Computed values

| Crystal | Symmetry | System | lab value | Functional | Remark | Result |
|---|---|---|---|---|---|---|
| Ca2FeNbO6 | P4/mmm | - | - | MACE-MPA-0 (machine-learned potential) | - | elastic tensor component C11 319.6 GPa; elastic tensor component C12 91.24 GPa; elastic tensor component C13 89.12 GPa; elastic tensor component C33 262.1 GPa; elastic tensor component C44 -555.8 GPa |
| Sb2OSe2 | P4/nmm | -1% uniaxial strain along [100] | - | PBE+D3(BJ) | - | elastic strain energy 0.606 meV per atom; applied uniaxial stress (σ > 0 for tension) -0.871 GPa |
| rhombohedral ordered Hf₀.₅Ti₀.₅O₂ | R3̄m | on the lattice of HfZrO4 | - | PBE | - | mean distance to the closest neighbouring atom 2.179 Å; Ti-site bond length averaged over the 8 nearest neighbours 2.182 Å |
| hexagonal K₃Sb | P6₃/mmc | at 1 GPa | - | r2SCAN | doubtful | hole effective mass (harmonic mean over directions) 1.449 m_0 |
| antifluorite Na₂Se | - | +1% uniaxial strain along [001] | - | PBE | - | static k value 7.4 |
| trigonal Cr₅P₄I₄ | P3m1 | - | - | revPBE | doubtful: it includes the strain energy of another functional's geometry | heat of formation -0.04 eV/atom |
| cubic CdHF | F4̄3m | - | - | HSE06 | - | theoretical smallest direct gap 3.622 eV |
| InGaSe2 | R3m | +4.5% uniaxial strain along [1-100] | - | LDA | - | lowest Γ-point phonon frequency excluding acoustic modes (imaginary reported as negative) 46.34 1/cm |
| rock-salt TiN | Fm-3m | - | - | PBEsol | - | N(E) within ~0.2 eV of EF 0.405 states/eV per atom; mean magnitude of the group velocity on the Fermi surface 7.284 10⁵ m/s |
| monoclinic ordered AgPS₁.₅Te₁.₅ | Cm | - | - | PBEsol | - | lattice parameter a 11.22 Å; unit-cell edge length b 7.533 Å; c-axis length 6.423 Å; density ρ 5.328 g cm⁻³; mean distance to the closest neighbouring atom 2.300 Å; conventional unit cell angle β 119.7 deg |
| orthorhombic MgGeN2 | Pna21 | +3% biaxial strain in the (001) plane | MgGeN2 (wurtzite-derived orthorhombic, Pna21): a = 5.494, b = 6.611, c = 5.166 Å (powder, on the paper's own axes); unstrained MgGeN2 (Pna21): density 4.41 g/cm³ (X-ray density, X-ray powder diffraction) | PBEsol | - | lattice parameter a 5.664 Å; unit-cell edge length b 6.819 Å; c-axis length 5.069 Å; density ρ 4.239 g cm⁻³; mean distance to the closest neighbouring atom 1.938 Å; shortest N nearest-neighbour distance 1.868 Å |
| monoclinic ordered Hf₀.₅Ti₀.₅B | P2₁/m | +1% biaxial strain in the (001) plane | - | LDA | - | N(E) within ~0.2 eV of EF 0.522 states/eV per atom; elastic strain energy 3.458 meV per atom; avg. in-plane stress (+ = tension) 4.716 GPa |
| trigonal InGa₂Bi₃ | P3m1 | at 1.5 GPa | - | PBE | - | average volume per atom 34.9 Å³ per atom |
| CsCl-type CoFe | - | - | ordered moment 2.8 μB (for Fe, ordered alloy, approximate, neutron diffraction and magnetization) | PBEsol | - | N(E) within ~0.2 eV of EF 0.680 states/eV per atom; mean magnitude of the group velocity on the Fermi surface 3.997 10⁵ m/s; spin polarisation of the electronic states near the Fermi level -54.40 %; largest atomic spin magnetic moment 2.762 Bohr magnetons |
| tetragonal KMgYN₂ | P4̄m2 | at 4 GPa | - | PBEsol | - | theoretical band gap 1.35 eV |
| BN | F-43m | +2% biaxial strain in the (001) plane | BN (hexagonal (layered), P63/mmc): smallest direct gap 6.42 eV (film, 300 K, photocurrent excitation spectroscopy) | PBE | - | theoretical smallest direct gap 8.339 eV |
| rhombohedral ReAu₂Cl₆ | R3̄ | - | - | LDA | not the ground state | largest atomic spin magnetic moment 0.549 Bohr magnetons |
| rhombohedral ZrCoGe₂Si₂ | R3m | on the lattice of TiCoGe2Si2 | - | WC | - | N(E) within ~0.2 eV of EF 0.279 states/eV per atom |
| CsKI2 | P-3m1 | - | - | PBEsol | - | hole effective mass (harmonic mean over directions) 0.925 m_0; Hill shear modulus 4.99 GPa; E_VRH 13.08 GPa; elastic tensor component C11 15.03 GPa; elastic tensor component C12 9.30 GPa |
| PdPt3S3Te | Pm | - | - | PBE | doubtful: it includes the strain energy of another functional's geometry | heat of formation -0.31 eV/atom |
| trigonal ordered Y₃Ga₀.₅Al₀.₅N₄ | P3m1 | on the lattice of In6GaAlN8 | - | PBE | - | hole effective mass (harmonic mean over directions) 1.353 m_0 |
| monoclinic ordered AlP₀.₅As₀.₂₅Sb₀.₂₅ | Cm | - | - | PBE | - | theoretical smallest direct gap 0.915 eV |
| cubic Cs₃YBr₆ | Fm3̄m | - | - | WC | - | theoretical band gap 4.15 eV |
| monoclinic ordered MoS₀.₂₅Se₁.₇₅ | Pm | -2% uniaxial strain along [100] | - | PBE0@PBE | - | theoretical band gap 2.03 eV |
| cubic KLaSn₂O₆ | Fm3̄m | - | - | MACE-MPA-0 (machine-learned potential) | - | Hill shear modulus 86.15 GPa; E_VRH 215.5 GPa; elastic tensor component C11 281.1 GPa; elastic tensor component C12 75.72 GPa; elastic tensor component C44 76.59 GPa; polycrystalline Poisson's ratio ν (Hill average) 0.251 |
| tetragonal Pb₂NiWO₆ | I4/m | - | - | r2SCAN | - | CBM effective mass 0.91 m_0 |
| HfZrSe4 | P-3m1 | +0.75% biaxial strain in the (0001) plane | - | LDA | doubtful: the gap is so narrow that the bands may be crossed or inverted | theoretical smallest direct gap 0.850 eV |
| ZrCoBi | F-43m | - | - | PBE | doubtful | heat of formation -0.41 eV/atom |
| orthorhombic MgPb₂S₃ | Pmn2₁ | - | - | PBEsol | doubtful | hole effective mass (harmonic mean over directions) 0.449 m_0 |
| NaCl-type AgF | - | - | - | PBE+D4 | doubtful | N(E) within ~0.2 eV of EF 0.166 states/eV per atom |
| In2GaAlO4 | P312 | - | - | MACE-MPA-0 (machine-learned potential) | - | average volume per atom 12.9 Å³ per atom |
| rhombohedral LaNi₂Si | R3̄m | - | - | SCAN | - | N(E) within ~0.2 eV of EF 0.582 states/eV per atom; mean magnitude of the group velocity on the Fermi surface 4.743 10⁵ m/s |